Zr₂As in #129
functional: mBEEF
heat of formation: -1.0 eV/atom

RbCaAs in P4/nmm
functional: DFT (LDA)
cell volume per atom: 32 Å3/atom

Li₂HfF₆ in #162
functional: PET-MAD-S 1.6+D3(BJ) (machine-learned potential)
cell volume per atom: 11 Å3/atom
expt.: volume = 11.06 Å³/atom (293 K, diffraction)

Mo₃S₂SeTe₃ in #8
functional: SCAN+rVV10
computed minimum direct band gap: 1.242 eV

ZnN6 in C2, -2.4% biaxial strain in the (001) plane
functional: DFT-r2SCAN
static dielectric constant: 5

AgCuZn₂ in #25
functional: DFT-r2SCAN
electron-phonon coupling constant λ: 0.375
mean free path l_e of conduction electrons at 300 K: 15.45 nm

LaIrSb in #109
functional: DFT-PBEsol
cell volume per atom: 24 Å3/atom

CsCl-type RhAl, -2% biaxial strain in the (111) plane
functional: DFT-r2SCAN
remark: without LO-TO splitting
highest phonon wavenumber at q = 0 (without LO–TO splitting): 322 1/cm

ordered LiMg₀.₅Cd₀.₅As in #115, on the lattice of Li2MgCdP2
functional: LAK
computed band gap: 1.9 eV

ordered Rb₀.₅Na₀.₅TlSi in #99
functional: DFT-HSE06
remark: doubtful
N(E) within ~0.2 eV of E_F: 0.116 states/eV per atom

BaSb₂Al₂O₇ in #155, +2.4% uniaxial strain along [11-20], other dimensions held
functional: DFT-PBEsol
remark: without LO-TO splitting
highest phonon wavenumber at q = 0 (without LO–TO splitting): 966 1/cm

BaNiZnCl₆ in #149
functional: DFT (LDA)
largest on-site spin moment: 1.396 Bohr magnetons

Zr₄In₂BO in #164
functional: r2SCAN+rVV10
N(E) within ~0.2 eV of E_F: 0.515 states/eV per atom

BeCu2Br4 in I-42m
functional: MACE-MPA-0 (machine-learned potential)
compression modulus: 25 GPa

BaPt₃Ag₂ in #191, on the lattice of BaPt3Cu2
functional: DFT-r2SCAN
mean NN distance: 2.696 Å
mean bond length between the Ag site and its 6 nearest neighbours: 2.598 Å

NbAsP in #129
functional: DFT-r2SCAN
bulk resistivity × MFP, c direction: 22.11 10⁻¹⁶ Ω m²

Mo₂ZrCN₂ in #156, on the lattice of Hf2ZrCN2
functional: OFR2
computed band gap: 0.0 eV

NiTe in #166, +2% uniaxial strain along [1-100]
functional: r2SCAN+D3(BJ)
cell volume per atom: 21 Å3/atom
expt.: unstrained NiTe (P63/mmc): volume = 18.15 Å³/atom (diffraction)

LuOBr in P4/nmm, on the lattice of LaOBr
functional: DFT-HSE06
computed minimum direct band gap: 4.432 eV

Na₂AgAsSe₄ in #82
functional: BEEF-vdW
remark: without LO-TO splitting
highest phonon wavenumber at q = 0 (without LO–TO splitting): 262 1/cm

GaPOSe₂S in #1
functional: DFT-PBEsol
electron band mass: 0.85 m_e

Ge₂As₂O in #36
functional: DFT-r2SCAN
reciprocal of the direction-averaged inverse hole effective mass: 0.567 m_e

ordered Ta₀.₅Nb₀.₅Mn in #123
functional: BEEF-vdW
lowest ω_opt(Γ) (< 0 if imaginary): 111.1 1/cm

ordered Hf₀.₂₅Zr₀.₅Ti₀.₂₅O₂ in #44
functional: DFT-PBEsol
heat of formation: -3.4 eV/atom